DFT results

At the hybrid DFT (HSE06) level, SrPtGe₃ (I4mm) (under uniaxial strain of +2.4% in the [001] direction) (remark: without LO-TO splitting) shows a highest zone-center phonon frequency of 217 cm⁻¹.
According to CAM-B3LYP, ordered Cd₀.₅Zn₀.₅S₀.₂₅Se₀.₇₅ (Amm2) has a computed band gap of 4.32 eV.
At the optB88-vdW level, Ca₂LaNbO₆ (R3) (pressure: 16 GPa) shows a computed smallest direct gap of 3.894 eV.
At the DFT (r2SCAN) level, In₃Al₂P₂Bi₃ (R3m) shows a density of 5.899 g/cm³, a mean distance to the nearest neighbour of 2.661 Å, a lattice constant a of 4.403 Å, a lattice constant c of 54.70 Å and a mean distance from the Bi site to its 4 nearest neighbours of 2.787 Å.
According to RS-DDH, lithium iodate (LiIO₃) (P6₃) (pressure: 2.5 GPa) has a computed band gap of 5.71 eV. Experimentally, LiIO3 (P63) at ambient pressure has a band gap of 4.43 eV (experimental indirect gap at room temperature).
According to HISS, Ca₂PdCuP₂ (P6̄m2) (remark: without LO-TO splitting) has a highest zone-center phonon frequency of 356 cm⁻¹.
According to rVV10, Sr₂AgSb (R3̄m) has a volume of 31.8 Å³ per atom.
At the DFT (r2SCAN) level, Cd₂HgSeTe₂ (Cm) (remark: without LO-TO splitting) shows a highest zone-center phonon frequency of 173 cm⁻¹.
At the DFT-PBEsol level, zinc orthovanadate (Zn₃V₂O₈) (P1̄) (pressure: 5 GPa) (remark: without LO-TO splitting) shows a highest zone-center phonon frequency of 901 cm⁻¹.
According to hybrid DFT (HSE06), SrCa3TeS3 (Amm2) has a computed band gap of 2.61 eV.
According to SevenNet-0 (machine-learned potential), In3Ga2P4As (Imm2) (-1% biaxial strain in the (001) plane) has a volume of 24.3 Å³ per atom.
According to PBEsol+D3, ordered In₀.₂Al₀.₈P (R3m) (pressure: 3 GPa) has a volume of 20.6 Å³ per atom.
According to r2SCAN+D3(BJ), α-vanadium pentoxide ((100)-plane biaxial strain: +1.5%) has an energy relative to the unstrained cell of 2.149 meV/atom and a mean in-plane stress, positive in tension of 1.749 GPa.
At the r2SCAN+SOC level, Ta₃V₂W (Cmmm) shows a volume of 16.1 Å³ per atom.
At the DFT-PBEsol level, Al₂ZnSnN₄ (Pm) shows a mean distance from the Al site to its 4 nearest neighbours of 1.931 Å.
According to DFT-PBEsol, ordered Mg₀.₅Cd₀.₅Se₀.₅S₀.₅ (Pmm2) ((001)-plane biaxial strain: -2.25%) has a volume of 19.5 Å³ per atom.